Simulation summary

Formula  Space group  System  Method  Remark  Maximum local spin moment [Bohr magnetons]  expt.
SrTiO3  Amm2  neutral Ti vacancy, 30-atom cell  DFT (PBE)  -  0.549  -
ZrSSe  -  neutral vacancy on the Se sublattice (site 2 of 3) in a sheet, 24 atoms/cell  DFT-LDA  -  0.000  -
(110)-oriented TaTiO4 surface  I4_1md  thickness t = 4.8 Å  r2SCAN meta-GGA  -  0.591  -
V2Mn2O7  C2/m  -  DFT (PBE)  -  4.123  V2Mn2O7 (alpha, triclinic, P-1): ordered moment = 5.19 μB (single crystal, for Mn, 4 K, single-crystal neutron diffraction refinement)
perovskite VRbF3  -  -  DFT (PBE)  -  3.012  -
CaSb2  -  (010) surface slab, ≈9 Å thick, Ca → Eu substitution at the outermost Ca sites  HSE03  -  6.931  -
CoCO3  R-3c  -  r2SCAN meta-GGA  not the ground state  2.713  -
Cr2I3Br3  -  atomically thin sheet  DFT (PBE)  -  2.816  -
Al2InSc3N6  P3m1  neutral vacancy on the Sc sublattice (site 3 of 3), 48 atoms/cell  DFT (PBEsol)  -  0.202  -
V2CuO6  P-1  -  LDA+U  -  0.645  ordered moment = 0.7 μB (triclinic, for Cu, 0 K, powder neutron diffraction with NMR extrapolation)
MnZnPCl  R3m  -  PBE+D3(BJ)  not the ground state  4.136  -
rutile NiF2  P4_2/mnm  -  DFT (PBE)  -  1.631  ordered moment = 1.99 μB (rutile, powder, for Ni, neutron diffraction)